Q: What does DD-RSH-CAM give for Sr$_2$TaNbN$_2$O$_4$ in P4cc (at a pressure of 2.5 GPa)?
A: The calculated band gap is 3.29 eV.

Task: estimate the PBEsol+DMFT result for MoCrPt$_6$ in P4/mmm (+3% biaxial strain in (100), no Poisson relaxation).
Answer: largest lasting moment of a d shell in the paramagnet 4.140 μB and largest instantaneous moment of a d shell 4.258 μB

Task: estimate the rMGGAC result for GaSeS in P1.
Answer: hole mass (harmonic mean over directions) 1.534 m_e

When PrGaO3 (perovskite, Pnma) is measured, the density is 7.399 g/cm³ (from unit-cell volume).
Q: What does DFT-PBEsol give for PrGaO$_3$ (praseodymium gallate) in Pm-3m?
A: The density is 7.624 g/cm³, the mean distance to the nearest neighbour is 2.075 Å, the lattice constant a is 3.833 Å and the mean distance from the Pr site to its 12 nearest neighbours is 2.711 Å.

Task: estimate the DFT-r2SCAN result for TaNb$_2$Ni$_2$Al$_7$ in Cm.
Answer: density of states within about 0.4 eV of the Fermi level 0.570 states/eV per atom

Task: estimate the DFT-PBEsol result for Sr2Rh2Ni in Immm.
Answer: volume 21.0 Å³/atom

Task: estimate the DFT-PBEsol result for Sc$_2$Pt$_8$P in P4/mmm (at a pressure of 1.5 GPa).
Answer: density of states within about 0.4 eV of the Fermi level 0.380 states/eV per atom

Task: estimate the PET-OMAD-S (machine-learned potential) result for TaZn$_7$ in Fm-3m.
Answer: shear modulus (Hill average) 39.99 GPa, Young's modulus (Hill average) 107.1 GPa, elastic constant C11 141.0 GPa, elastic constant C12 95.55 GPa, elastic constant C44 58.36 GPa and Poisson's ratio (Hill average) 0.339

Q: What does MACE-MPA-0 (machine-learned potential) give for Ni$_8$N in Fm-3m (uniaxially strained by +1.5% along [001], zero transverse strain)?
A: The energy relative to the unstrained cell is 2.106 meV/atom and the uniaxial stress, positive in tension is 4.247 GPa.

Q: What does r2SCAN+SOC give for Pt$_5$InGe in P4/mmm?
A: The density of states within about 0.2 eV of the Fermi level is 0.447 states/eV per atom.

Task: estimate the DFT-HSE06 result for Ni$_2$InSn$_3$ in Pn-3m.
Answer: density of states within about 0.4 eV of the Fermi level 0.270 states/eV per atom

Q: What does SG4 give for Ba$_2$CuPd$_3$Zn$_4$ in C222 ([100] axis strained uniaxially by -1%)?
A: The density of states within about 0.2 eV of the Fermi level is 0.483 states/eV per atom.

Task: estimate the DFT-r2SCAN result for ZnLa$_5$S$_8$ in I-4.
Answer: volume 23.8 Å³/atom

Q: What does rev-vdW-DF2 give for Hf4O4TeS3 in Amm2 (remark: doubtful)?
A: The hole mass (harmonic mean over directions) is 0.334 m_e.

Q: What does DFT-PBEsol give for TlSbSe2 in R-3m?
A: The bulk modulus is 44 GPa.

Task: estimate the DFT-r2SCAN result for MgLiCuSiSTe$_3$ in P1.
Answer: onset of strong absorption (10 per μm) 2.239 eV, reflectance at 589 nm 27.70 %, refractive index at 589 nm 3.199, extinction coefficient at 589 nm 0.258, refractive index at 193 nm 2.088 and extinction coefficient at 193 nm 2.071

Q: What does PET-OMat-S (machine-learned potential) give for LiUFe$_4$P$_4$ in Cmmm?
A: The volume is 13.2 Å³/atom.

Q: What does DFT-PBEsol give for Ru$_8$Cu in I4/mmm?
A: The volume is 13.2 Å³/atom.

Q: What does r2SCAN+rVV10 give for W$_4$SeTe$_7$ in Pm ([100] axis strained uniaxially by +2.4%)?
A: The electron effective mass is 0.48 m_e.

Task: estimate the HSE06+D3 result for C10H10Br2O2 in Cc.
Answer: shortest distance from C to its first shell of neighbours 1.085 Å and longest distance from C to its first shell of neighbours 1.505 Å

Q: What does DFT-PBEsol give for PbMg$_2$SeTe$_2$ in P3m1 (at a pressure of 2 GPa)?
A: The electron effective mass is 0.67 m_e.

Q: What does DFT-HSE06 give for Ta$_8$Sn in I4/mmm?
A: The volume is 18.5 Å³/atom.

Task: estimate the rev-vdW-DF2 result for TiWIr$_6$ in P-6m2 (remark: doubtful: it includes the strain energy of another functional's geometry).
Answer: formation energy -0.56 eV/atom

Q: What does DFT (LDA) give for NbPt$_3$S$_8$ in P-3m1?
A: The density of states within about 0.4 eV of the Fermi level is 0.208 states/eV per atom.

Task: estimate the DFT (LDA) result for In$_4$NP$_2$Sb in P3m1 (P3m1 atomic arrangement with 10% mixed pairs) (remark: doubtful: it includes the strain energy of another functional's geometry).
Answer: energy relative to the P3m1 order with 40% unlike pairs -9.776 meV/atom

As measured, C4N5S3 (P-1) has a volume of 14.26 Å³/atom (293 K, diffraction).
Task: estimate the r2SCAN+D3(BJ) result for C$_4$N$_5$S$_3$ in P-1.
Answer: volume 13.5 Å³/atom

Task: estimate the DFT-r2SCAN result for LiNbO3-type ZnGeO3 in R3c (at 3 GPa).
Answer: volume 9.4 Å³/atom

Q: What does MACE-MPA-0 (machine-learned potential) give for PtCoSi$_4$ in R-3m?
A: The volume is 14.6 Å³/atom.

Task: estimate the TASK result for C$_{26}$H$_{18}$Se$_2$ in P-1 (at a pressure of 1 GPa).
Answer: calculated smallest direct gap 2.253 eV

Task: estimate the DFT-r2SCAN result for YAlPAs in Cm (lattice parameters set to SbAlPAs values).
Answer: onset of strong absorption (10 per μm) 1.683 eV, reflectance at 589 nm 37.97 %, refractive index at 589 nm 4.023, extinction coefficient at 589 nm 0.843, refractive index at 193 nm 1.469 and extinction coefficient at 193 nm 2.249

Q: What does DFT (LDA) give for Fe$_7$Cr$_6$ in R-3m?
A: The density of states within about 0.4 eV of the Fermi level is 1.469 states/eV per atom, the spin polarisation near the Fermi level is -0.61 % and the largest spin moment on one atom is 0.492 μB.

Q: What does DFT-PBEsol give for ScCoBC in Pmc2$_1$?
A: The volume is 10.7 Å³/atom.